Calculated properties

Q: What does PET-OMAD-S (machine-learned potential) give for CdZn2SeTe2 in P2, No. 3 (-1.2% uniaxial strain along [010])?
A: The average volume per atom is 25 Å3/atom.

Task: estimate the SevenNet-l3i5 (machine-learned potential) result for ScHfPtPd in F-43m.
Answer: average volume per atom 18 Å3/atom

Task: estimate the HSEsol result for Mg3Y6Al2In in Immm, No. 71.
Answer: average volume per atom 25 Å3/atom

Task: estimate the HISS result for TaW4Ru in P-3m1, No. 164.
Answer: average volume per atom 16 Å3/atom

Q: What does PBEsol give for CoNi3 in P4/mmm, No. 123?
A: The average volume per atom is 10 Å3/atom.

Task: estimate the N12 result for LuCuO2 in R-3m.
Answer: average volume per atom 14 Å3/atom

Task: estimate the LDA result for MgZn2S3 in Immm.
Answer: average volume per atom 16 Å3/atom

Q: What does WC give for RbAuS2 in P4/mbm, No. 127?
A: The average volume per atom is 26 Å3/atom.

Task: estimate the r2SCAN-L result for TaGe in P213, No. 198.
Answer: average volume per atom 17 Å3/atom

Task: estimate the PBEsol result for CdHgZnS3 in P3m1.
Answer: average volume per atom 23 Å3/atom

Q: What does PET-OMat-S (machine-learned potential) give for V3CrRu4 in Im-3m, No. 229?
A: The average volume per atom is 14 Å3/atom.

Task: estimate the PET-MAD-S 1.6 (machine-learned potential) result for Al6N2P3As in P3m1, No. 156.
Answer: average volume per atom 17 Å3/atom

Q: What does MACE-MPA-0 (machine-learned potential) give for IrNi2Ge4 in R-3m, No. 166?
A: The average volume per atom is 16 Å3/atom.

Q: What does TM give for Sr5SSe4 in I4/mmm, No. 139 (at 1 GPa)?
A: The average volume per atom is 29 Å3/atom.

Task: estimate the r2SCAN result for Ta2Nb in I4/mmm, No. 139.
Answer: average volume per atom 18 Å3/atom

Q: What does PET-OMAD-S (machine-learned potential) give for FeB-type HfSi (at 2.5 GPa)?
A: The average volume per atom is 16 Å3/atom.
As measured, HfSi (Pnma) at ambient pressure has a volume of 16.97 Å³/atom (diffraction).